How well do first-principles methods describe ScNbO4 (P2/c)?

### Band gap
| source | value | notes |
|---|---|---|
| hybrid DFT (HSE06) | 4.90 eV | calculated |
| DFT (r2SCAN) | 3.80 eV | calculated |
| lab | 4.8 eV | monoclinic wolframite-type, powder, UV-vis diffuse reflectance |